DFT results

SrTiF6 (strontium fluorotitanate) (R-3m, #166) by PBE0 => formation energy -3.80 eV per atom
KCrF4 (Cmcm) by r²SCAN+U => formation energy -3.11 eV per atom
YBr (yttrium monobromide) (C2/m, #12) by r²SCAN+rVV10 => formation energy -1.41 eV per atom
Sr3Au3Sb4 (I-43d) by GGA-PBE => formation energy -0.68 eV per atom
Sn2OI2 (C2/m) by r²SCAN+rVV10 => formation energy -0.80 eV per atom
orthorhombic platinum monogermanide by r2SCAN meta-GGA => formation energy -0.47 eV per atom [experiment: formation enthalpy = -90.79 kJ/mol (direct synthesis calorimetry)]
NaAlS2 (I-42d, #122) by r2SCAN meta-GGA => formation energy -1.42 eV per atom
KCoS2 (Cmcm, #63) by r2SCAN meta-GGA => formation energy -0.78 eV per atom